DFT results

Within DFT-PBE, a potassium substitutional on sodium in rhombohedral LiNaO6Ta2 (R3, no. 146) (1 in 4) is found to have an a of 5.456 angstrom, a unit-cell parameter c of 13.93 angstrom, a mean dopant-site bond length (CN = 6) of 2.633 angstrom and a volumetric strain based on volume per atom of 2.416 %.
PdTeSe (P3m1) was studied in DFT-PBE, where its a equals 3.957 angstrom, its unit-cell parameter c equals 5.019 angstrom, its crystal density equals 7.636 g cm⁻³, its average nearest-neighbor distance equals 2.634 angstrom and its closest atom–atom distance equals 2.608 angstrom.
Within DFT-PBEsol, LiInTe2 (P3m1) is found to have an a of 4.504 angstrom and a unit-cell parameter c of 7.275 angstrom.
trigonal CIn2S (P3m1, no. 156) (under +1% of biaxial strain in the (0001) plane (on the ordered crystal's own axes)) was studied in DFT-PBEsol, where its a equals 3.828 angstrom and its unit-cell parameter c equals 6.586 angstrom.
aluminium was studied in DFT (r2SCAN), where its a equals 3.994 angstrom, its crystal density equals 2.813 g cm⁻³, its average nearest-neighbor distance equals 2.824 angstrom and its closest atom–atom distance equals 2.824 angstrom. Measurements on it find a = 4.04 Å and a density of 2.69 g/cm³ (fcc, 293 K).
Within DFT (r2SCAN), a silver substitutional on magnesium in orthorhombic Cd3MgO4 (Amm2, no. 38) (1 in 4) is found to have an a of 3.607 angstrom, a cell parameter along the b axis of 8.636 angstrom, a unit-cell parameter c of 8.212 angstrom, a mean dopant-site bond length (CN = 4) of 2.237 angstrom and a volumetric strain based on volume per atom of 0.777 %.
monoclinic AsIn3PSb (Pm, no. 6) was studied in DFT-PBE, where its a equals 7.672 angstrom, its cell parameter along the b axis equals 4.425 angstrom and its unit-cell parameter c equals 10.86 angstrom.
Within DFT (r2SCAN), an antimony substitutional on magnesium in trigonal HgMgSe2 (P3m1, no. 156) (1 in 9) is found to have an a of 4.352 angstrom, a unit-cell parameter c of 6.948 angstrom, a mean dopant-site bond length (CN = 4) of 2.797 angstrom and a volumetric strain based on volume per atom of 2.061 %.
hexagonal barium silicide (P6/mmm, no. 191) was studied in DFT-PBEsol, where its a equals 4.099 angstrom and its unit-cell parameter c equals 5.017 angstrom. Experiment gives it a = 4.39, c = 4.83 Å (diffraction).
Se substituting for P in Al2NP (C222) (under +0.8% of biaxial strain in the (110) plane (on the ordered crystal's own axes), 1 in 8) was studied in DFT-PBE, where its a equals 4.934 angstrom, its cell parameter along the b axis equals 4.993 angstrom, its unit-cell parameter c equals 4.954 angstrom, its mean dopant-site bond length (CN = 4) equals 2.435 angstrom and its volumetric strain based on volume per atom equals 0.331 %.
monoclinic Al3InO8Zn2 (Cm, no. 8) was studied in DFT-PBE, where its a equals 17.27 angstrom, its cell parameter along the b axis equals 3.180 angstrom, its unit-cell parameter c equals 5.546 angstrom, its crystal density equals 4.990 g cm⁻³, its average nearest-neighbor distance equals 1.929 angstrom and its β angle of the conventional unit cell equals 96.53 degrees.
tetragonal AsHMg2 (P4/mmm, no. 123) was studied in DFT-PBEsol, where its a equals 4.216 angstrom and its unit-cell parameter c equals 3.620 angstrom.
Within DFT (r2SCAN), HfTaAlC (P-3m1) is found to have an a of 3.169 angstrom and a unit-cell parameter c of 14.11 angstrom.
Cu substituting for Pb in PbSnSSe (R3m) (1 in 7) was studied in DFT-PBEsol, where its a equals 4.139 angstrom, its unit-cell parameter c equals 20.62 angstrom, its mean dopant-site bond length (CN = 6) equals 2.735 angstrom and its volumetric strain based on volume per atom equals -1.923 %.
A bismuth substitutional on hafnium in tetragonal HfO6Sr2Ti (I4/m, no. 87) (1 in 4) was studied in DFT-PBEsol, where its a equals 5.622 angstrom, its unit-cell parameter c equals 8.122 angstrom, its mean dopant-site bond length (CN = 6) equals 2.172 angstrom and its volumetric strain based on volume per atom equals 1.741 %.
Within r²SCAN+D3(BJ), monoclinic Mo2SSe7W2 (Pm, no. 6) is found to have an a of 5.685 angstrom, a cell parameter along the b axis of 3.283 angstrom and a unit-cell parameter c of 12.98 angstrom.